evGW0@PBEsol run on tetragonal AlKTe2 in P4_2/m, No. 84, +1.5% (001) biaxial strain finished: theoretical band gap = 3.72 eV
HSE06+D3(BJ) run on C16H10CdN4S4 in C2 finished: theoretical band gap = 3.53 eV
LC-ωPBE run on stillwellite-type calcium borophosphate finished: theoretical band gap = 13.17 eV
r²SCAN run on PbSn4HgSe6 in P2/m, +3% biaxial strain in the (010) plane, other dimensions held finished: theoretical band gap = 0.00 eV
evGW0@r2SCAN run on tetragonal Ga5H9 in I4mm, No. 107, pressure: 2 GPa finished: theoretical band gap = 3.89 eV
HSE06 run on monoclinic Sb3Al2N3P2 in Cm, No. 8 finished: theoretical band gap = 0.66 eV
r2SCAN+D3(BJ) run on C5F2BrI2N in P21/c, on the lattice of C5H2BrI2N finished: theoretical band gap = 2.70 eV
HSE06 run on monoclinic Sn5MgTe6 in C2/m, No. 12 finished: theoretical band gap = 0.43 eV
DD-r2SCANH run on triclinic C6H12Bi2O8 in P-1, No. 2 finished: theoretical band gap = 4.39 eV
DD-RSH-CAM run on AlPGeS in P3m1 finished: theoretical band gap = 1.83 eV
PBEsol+DMFT run on tetragonal InMnHf2 in P4/mmm, No. 123 finished: theoretical band gap = 0.00 eV
HSE06 run on tetragonal CrLiKO4 in I-4, No. 82, +1% (001) biaxial strain finished: theoretical band gap = 4.59 eV
LDA run on monoclinic WCuSe4 in P2/c, No. 13 finished: theoretical band gap = 0.00 eV
DSH run on alpha-silver gallium oxide, uniaxial [0001] strain of +0.8% finished: theoretical band gap = 2.43 eV; vs lab value: unstrained AgGaO2 (3-layer polytype, R-3m): band gap = 2.5 eV (powder, diffuse reflectance)
PBEsol run on tetragonal Ga2ZnCo9 in P4/mmm, No. 123, -4.5% biaxial (001) strain at constant perpendicular cell length finished: theoretical band gap = 0.00 eV
HSE06 run on rhombohedral SnNS3 in R-3, No. 148, uniaxial [11-20] strain of -2.4% finished: theoretical band gap = 0.00 eV